Computed values

## 2H-AsGa, neutral V_{Ga}, 36-atom supercell
PBEsol results
mean outward relaxation of the nearest neighbours around the defect: -0.276 Å
largest displacement of a host atom: 0.338 Å

## InGa4Sb5 [R3m], (11-20) surface, 6.7 Å film
PBE results
surface formation energy: 0.42 J m⁻²

## rock salt ClRb
PBEsol results
calculated smallest valence-to-conduction band gap at the same k-point: 4.893 eV
lab value: band gap = 8.5 eV

## PtNi3Al4 [P4/mmm]
PBEsol results
electronic density of states near the Fermi level (within about 0.4 eV): 0.426 states/eV per atom

## Ga₄In₂P₃Sb₃ [Pmm2], Zn_{Ga} (next to 4 Sb), 1 of 8 replaced
r2SCAN results
electronic density of states near the Fermi level (within about 0.4 eV): 0.106 states/eV per atom

## Mo₃Te₈W [Pm]
SCAN results
remark: doubtful: it includes the strain energy of another functional's geometry
E_form: -0.19 eV/atom

## lonsdaleite (C) [P6₃/mmc], (101̄0)-oriented surface, film thickness: 8.7 Å, termination: H
PET-MAD-S 1.6 (machine-learned potential) results
surface formation energy with respect to the bulk and H₂ molecules: -0.642 J m⁻²

## AuIrSn₂Zr₂(112̄0) slab [R3m], 4.5 Å thick film
PBEsol results
CBM depth below vacuum: 4.03 eV

## Ge₇Si [Amm2]
GFN1-xTB (tight binding) results
calculated energy gap between occupied and unoccupied states: 0.083 eV

## Al₂GaInN₄(100) slab [I4̄], 9.2 Å thick film
SevenNet-l3i5 (machine-learned potential) results
surface formation energy: 2.38 J m⁻²

## zinc blende GeSi [F4̄3m], neutral Ge_{Si}, 32-atom supercell
r2SCAN results
mean outward relaxation of the nearest neighbours around the defect: 0.040 Å
largest displacement of a host atom: 0.040 Å

## O₆Sr₂TiZr [I4/m], Cl_{O} (6-fold site), 1 of 24 replaced
PBE results
energy of substitution: 3.70 eV

## GeO₄Si(110) slab [C222₁], 10.0 Å thick film
PBE results
remark: doubtful: it includes the strain energy of another functional's geometry
surface formation energy: 1.11 J m⁻²

## Al₂LuO₉Y₃ [P31m]
PBE results
E_form: -3.22 eV/atom

## In4S5Se [C2]
SevenNet-l3i5 (machine-learned potential) results
Hill-averaged shear modulus GH: 17.24 GPa
VRH Young's modulus: 47.68 GPa
ν_VRH: 0.383
isotropic aggregate VP: 4.294 km s⁻¹
transverse sound velocity vt of the polycrystalline aggregate: 1.870 km s⁻¹
θD from elastic constants: 219.4 K

## Na₂SSe₂ [Cmc2₁]
r2SCAN+rVV10 results
calculated band gap: 0.99 eV

## ZrGeO4 [I-4m2], (100) surface, 7.7 Å film
PBE results
surface formation energy: 0.77 J m⁻²

## GeSiW [I4mm]
optB88-vdW results
C13: 90.53 GPa
C33: 384.6 GPa
C44: 153.2 GPa

## SiC [I-4m2], N substituting for C, under +1% of biaxial strain in the (001) plane, 1 in 16
LDA results
remark: doubtful: it includes the strain energy of another functional's geometry
energy of substitution: -1.53 eV

## CGaTa₂, thin (101̄0)-oriented layer, roughly 8 angstroms thick, using the ordered phase's crystallographic axes, outermost gallium atoms replaced by magnesium
PBEsol results
mean NN distance: 2.304 Å
thickness between the outermost atoms: 7.677 Å
first-neighbor distance from a substitutional site to the film's host atoms: 2.929 Å

## CdS₂Zn(112̄0) slab [R3m], 5.9 Å thick film
PBEsol results
ionization energy: 5.93 eV

## GeHfN₈Si₄ [I4̄]
LDA results
remark: doubtful
harmonic average of the effective mass of holes over crystal directions: 2.443 m_e

## wurtzite BN(101̄0) slab, 8.8 Å thick film
PBEsol results
CBM depth below vacuum: 2.71 eV
lab value: BN (cubic, F-43m): electron affinity = -0.3 eV

## tetragonal WSi2 [I4/mmm], neutral W vacancy, 27-atom cell, Si-rich
LDA results
E_f: 2.10 eV

## Mo₂S₆W [Cm], free-standing 2D crystal, 1-layer-thick film
PBE results
CBM depth below vacuum: 4.04 eV

## Ni₄Pt(100) slab [C2/m], 7.2 Å thick film
EAM (force field) results
surface formation energy: 2.28 J m⁻²

## AuMg₅(101̄0) slab [R32], 7.7 Å thick film
PBE results
surface formation energy: 0.64 J m⁻²

## ZrO2 [Pca21], (100) surface, 10.6 Å film
PBEsol results
calculated smallest valence-to-conduction band gap at the same k-point: 3.687 eV
lab value: bulk ZrO2 (monoclinic, P21/c): smallest direct gap = 5.3 eV (electron energy loss spectroscopy)

## SrAlGeH [P3m1], neutral Sr vacancy, 36-atom cell, from the pure elements
SevenNet-l3i5+D3(BJ) (machine-learned potential) results
E_f: 3.00 eV

## Nb2C [P-3m1], (11-20) surface, 4.7 Å film
PBE results
electron work function: 3.39 eV

## GaMgN(100) slab [P4/nmm], 6.3 Å thick film
PBEsol results
electronic density of states near the Fermi level (within about 0.2 eV): 0.177 states/eV per atom

## P₂W(100) slab [C2/m], 14.9 Å thick film
optB88-vdW results
electronic density of states near the Fermi level (within about 0.2 eV): 0.447 states/eV per atom